GST-124 (R3m)
functional: r2SCAN+rVV10
formation enthalpy: -0.10 eV/atom
experiment: GeSb2Te4 (phase not stated): formation enthalpy = -92 kJ/mol

V5TaC4 (C2/m)
functional: DFT (r2SCAN)
D_calc: 7.43 g/cc
energy relative to competing phases: 111 meV per atom
atomization energy per atom: 6.71 eV/atom
D(E_F): 0.51 per eV per atom

BeCdS2 (I-42d)
functional: r2SCAN+rVV10
elastic shear modulus: 35 GPa
Young modulus: 91 GPa

eta-AuSn4 (Ccce)
functional: DFT (r2SCAN)
formation enthalpy: 0.03 eV/atom
experiment: AuSn4 (Aea2): formation enthalpy = -39.5 kJ/mol (solution calorimetry)